Calculated properties

Q: What does SevenNet-0 (machine-learned potential) give for Au2InO4 (gold indium oxide) (No. 88)?
A: The volume is 12.7 Å³ per atom.

Task: estimate the PET-OMAD-S (machine-learned potential) result for MgGeN2 (No. 166).
Answer: volume 9.5 Å³ per atom

Q: What does HSE06 hybrid DFT give for CaCrMnP2 (calcium chromium manganese phosphide) (No. 119) (-1.5% isotropic strain within the (100) plane)?
A: The volume is 17.2 Å³ per atom.

Task: estimate the r2SCAN+D3(BJ) result for InS (indium sulfide) (No. 166).
Answer: volume 26.5 Å³ per atom
In the lab, InS (Pnnm) shows a volume of 23.29 Å³/atom (diffraction).

Task: estimate the MACE-MPA-0 (machine-learned potential) result for Hf4Sn2Bi3Sb3 (Fmm2).
Answer: volume 24.9 Å³ per atom

Q: What does rVV10 give for NbMo2Se2Te4 (No. 156) (-3% isotropic strain within the (0001) plane)?
A: The volume is 24.8 Å³ per atom.

Q: What does r2SCAN+D3(BJ) give for AlPGeS (No. 156)?
A: The volume is 21.9 Å³ per atom.

Q: What does PBE0+SOC give for Cd3Zn2S4Se (No. 160) (-1% axial strain in the [11-20] direction)?
A: The volume is 23.7 Å³ per atom.